Computed values

W7HgTeSe (P4/nmm) was studied in r2SCAN+rVV10, where its energy of formation equals 0.09 eV/atom.
Within r2SCAN meta-GGA, Ru2W3O12 (Cmm2) is found to have a net moment of 0.00 μB/atom.
tetragonal (CH₄)(S₈)₂ (P4̄) was studied in r2SCAN+rVV10, where its volume equals 22.5 Å³/atom.
monoclinic Ag₉Sb₈O₂₄ (Pm) was studied in r2SCAN meta-GGA, where its net moment equals 0.00 μB/atom.
Within r2SCAN meta-GGA, hexagonal ScCuSb (P6̄m2) is found to have a volume of 20.1 Å³/atom.
tetragonal CsPt₄CdB₂ (I4̄2m) (face: (0 0 1)) was studied in r2SCAN meta-GGA (remark: with most of the surface rearranged), where its share of the equilibrium shape on {001} equals 36 %.
rhombohedral Zn₃Re₄Si₅O₆N₁₀ (R3m) was studied in DFT (PBEsol), where its bulk modulus equals 273 GPa.
Within r2SCAN meta-GGA, rhombohedral Ag₃BS₃ (R3c) is found to have an energy of formation of -0.24 eV/atom.
Within r2SCAN meta-GGA, the (0 1 1) surface plane of orthorhombic MnMoO₄ (Cmcm) is found to have an ionization energy of 5.96 eV.
TlSe-type TlInS₂ was studied in HSE06 hybrid DFT, where its energy of formation equals -0.60 eV/atom.
Within r2SCAN meta-GGA, tetragonal Y₇SnN₇ (P4/mmm) is found to have a volume of 15.6 Å³/atom.
monoclinic Zn₂Sn₂As₃N (C2) was studied in HSE06 hybrid DFT, where its theoretical least direct gap equals 0.28 eV, its theoretical band gap with spin-orbit coupling equals 0.25 eV, its density equals 5.79 g/cm³ and its energy above competing phases equals 109 meV/atom.
rhombohedral Li₆Ba₂Mg₂Ti₆O₁₉ (R3̄) was studied in r2SCAN+U, where its net moment equals 0.00 μB/atom.
Within r2SCAN meta-GGA, the (1 1̄ 0) surface plane of triclinic Ag₅Au₂In₅(SO₄)₁₂ (P1̄) (remark: perhaps lowered by a distortion) is found to have a surface energy of 0.63 J/m2.
cubic ordered NiGa₀.₅Al₀.₅ (Fm3̄m) was studied in r2SCAN meta-GGA, where its shear modulus equals 66 GPa and its Young's modulus equals 176 GPa.
A dilute Cu solute in Zr2TiC3 (C2/m) was studied in r2SCAN meta-GGA, where its heat of solution of Cu equals 1.78 eV, its heat of solution of Cu at saturation equals 1.78 eV, its change of volume by one atom of Cu equals 9.9 Å³ and its excess of the heat at saturation over that from the element equals 0.00 eV.
monoclinic Sc₂HfTi₂C₄ (C2/m) was studied in r2SCAN meta-GGA, where its energy of formation equals -0.83 eV/atom.
Within r2SCAN+rVV10, hexagonal Cs₃Gd₂I₉ (P6₃/mmc) is found to have a volume of 46.0 Å³/atom.
Within r2SCAN meta-GGA, the (1 2 0) surface plane of orthorhombic MgAl₂Si₂O₈ (Cmce) is found to have a surface energy of 1.03 J/m2.
tetragonal K₂MgHfS₄ (I4̄2m) was studied in HSE06 hybrid DFT, where its theoretical least direct gap equals 3.91 eV.
Within r2SCAN meta-GGA, tetragonal Y₂CoIn (P4/mmm) is found to have an energy above competing phases of 25 meV/atom and a states at Fermi level of 0.45 per eV per atom.
As measured, Mn4Nb2O9 (P-3c1) has a bulk modulus of 145.9 GPa (powder, high-pressure synchrotron XRD). trigonal Mn₄Nb₂O₉ (P3̄c1) was studied in r2SCAN+U, where its bulk modulus equals 155 GPa.
The (1 0 1) surface plane of tetragonal LaPtN (P4₂/mmc) was studied in r2SCAN meta-GGA, where its work function equals 2.26 eV.
Ti3W4C7 (P63/mmc) was studied in r2SCAN meta-GGA, where its volume equals 10.1 Å³/atom.